DFT results

compound  space group  system  theory  remark  result  observed
tetragonal Al$_{6}$MoNb  P4/mmm, no. 123  at 16 GPa  GGA-PBEsol  -  density of states within about 0.2 eV of the Fermi level 0.433 states/eV per atom  -
monoclinic TaW$_{6}$  C2/m, no. 12  -3.6% biaxial strain in the (001) plane  r2SCAN+SOC  doubtful: the k-mesh, or the interpolation on it, may be too coarse  density of states within about 0.2 eV of the Fermi level 0.355 states/eV per atom  -
Ba2NbSnO6  P4/mmm  -  GGA-PBE  doubtful  density of states within about 0.2 eV of the Fermi level 0.121 states/eV per atom  -
Si5C3Ge2  Imm2  at 6 GPa  r2SCAN meta-GGA  -  density of states within about 0.2 eV of the Fermi level 0.155 states/eV per atom  -
Ni3PdInBi  P3m1  -  LDA (VWN)  -  density of states within about 0.2 eV of the Fermi level 0.643 states/eV per atom  -
monoclinic NbTe$_{6}$Zr$_{2}$  C2/m, no. 12  -  SCAN  -  density of states within about 0.2 eV of the Fermi level 0.508 states/eV per atom  -
hexagonal CoCu$_{5}$Ni$_{4}$  P$\bar{6}$m2, no. 187  -3% biaxial strain in the (0001) plane  GGA-PBEsol  -  density of states within about 0.2 eV of the Fermi level 0.864 states/eV per atom; spin polarisation near the Fermi level -22.92 %; largest spin moment on one atom 1.484 μB; energy relative to the unstrained cell 28.59 meV/atom; mean in-plane stress, positive in tension -15.16 GPa  -
monoclinic Ge$_{4}$NiPd$_{2}$Pt  Pm, no. 6  -4.5% biaxial strain in the (001) plane  r2SCAN meta-GGA  -  density of states within about 0.2 eV of the Fermi level 0.351 states/eV per atom; energy relative to the unstrained cell 45.15 meV/atom; mean in-plane stress, positive in tension -10.36 GPa  -
MoSiC2  P-4m2  +3% biaxial strain in the (001) plane, other dimensions held  GGA-PBE  -  density of states within about 0.2 eV of the Fermi level 0.696 states/eV per atom; mean Fermi velocity 3.774 10⁵ m/s; energy relative to the unstrained cell 26.21 meV/atom; mean in-plane stress, positive in tension 11.13 GPa  -
tetragonal In$_{2}$O$_{2}$Te  I4/mmm, no. 139  -  revTPSS  -  density of states within about 0.2 eV of the Fermi level 0.195 states/eV per atom  -
hexagonal CuIn$_{2}$O$_{6}$Sn  P$\bar{6}$m2, no. 187  +1% biaxial strain in the (0001) plane, other dimensions held  r2SCAN meta-GGA  -  density of states within about 0.2 eV of the Fermi level 0.089 states/eV per atom; spin polarisation near the Fermi level -54.90 %; largest spin moment on one atom 0.708 μB; energy relative to the unstrained cell 2.524 meV/atom; mean in-plane stress, positive in tension 3.631 GPa  -
orthorhombic AuCu$_{2}$Sn  Amm2, no. 38  -  DFT-LDA  -  density of states within about 0.2 eV of the Fermi level 0.285 states/eV per atom  -
γ-CuTi  -  at 3 GPa  GGA-PBEsol  -  density of states within about 0.2 eV of the Fermi level 0.584 states/eV per atom; mean Fermi velocity 3.861 10⁵ m/s; melting point 1275 K  CuTi (P4/nmm) at ambient pressure: melting point 1244 K (differential scanning calorimetry)
monoclinic Si$_{6}$TaTiW  P2, no. 3  +3% uniaxial strain along [001], other dimensions held  GGA-PBEsol  -  density of states within about 0.2 eV of the Fermi level 0.353 states/eV per atom; energy relative to the unstrained cell 13.78 meV/atom; uniaxial stress, positive in tension 10.38 GPa  -
rhombohedral Ag$_{2}$Au$_{5}$  R$\bar{3}$m, no. 166  -1.5% biaxial strain in the (0001) plane  GGA-PBE  -  density of states within about 0.2 eV of the Fermi level 0.277 states/eV per atom; energy relative to the unstrained cell 5.561 meV/atom; mean in-plane stress, positive in tension -3.478 GPa  -
B1 LaTe  -  -  GGA-PBEsol  -  density of states within about 0.2 eV of the Fermi level 0.677 states/eV per atom; mean Fermi velocity 6.560 10⁵ m/s  -
MnCoPdPt  Pmm2  -  r2SCAN meta-GGA  not the ground state  density of states within about 0.2 eV of the Fermi level 0.677 states/eV per atom; mean Fermi velocity 3.728 10⁵ m/s; spin polarisation near the Fermi level -55.87 %; largest spin moment on one atom 3.989 μB  -
monoclinic AuInSn  Cm, no. 8  +3% biaxial strain in the (001) plane, other dimensions held  GGA-PBEsol  -  density of states within about 0.2 eV of the Fermi level 0.344 states/eV per atom; energy relative to the unstrained cell 20.14 meV/atom; mean in-plane stress, positive in tension 4.026 GPa  -
AuTlTe2  I-4m2  on the lattice of AgTlTe2  GGA-PBEsol  doubtful  density of states within about 0.2 eV of the Fermi level 0.413 states/eV per atom  -
monoclinic MoS$_{4}$V  C2/m, no. 12  -  GGA-PBE  -  density of states within about 0.2 eV of the Fermi level 0.553 states/eV per atom  -
monoclinic CN$_{2}$Ta$_{6}$  C2/m, no. 12  +2.4% biaxial strain in the (001) plane  GGA-PBEsol  -  density of states within about 0.2 eV of the Fermi level 0.396 states/eV per atom; energy relative to the unstrained cell 17.29 meV/atom; mean in-plane stress, positive in tension 8.831 GPa  -
trigonal CoNi$_{2}$Si$_{6}$  P$\bar{3}$m1, no. 164  +4.5% shear strain between [1-100] and [0001]  DFT-LDA  -  density of states within about 0.2 eV of the Fermi level 0.178 states/eV per atom; energy relative to the unstrained cell 6.054 meV/atom; shear stress 3.486 GPa  -
MoTe2  -  sheet, +6% biaxial strain in its plane  r2SCAN meta-GGA  -  density of states within about 0.2 eV of the Fermi level 0.325 states/eV per atom; energy relative to the unstrained cell 86.19 meV/atom; mean in-plane stress, positive in tension 5.264 N/m  -
orthorhombic HfSi$_{4}$Ta$_{2}$Zr  Pmm2, no. 25  +3% biaxial strain in the (001) plane, other dimensions held  GGA-PBEsol  -  density of states within about 0.2 eV of the Fermi level 0.447 states/eV per atom  -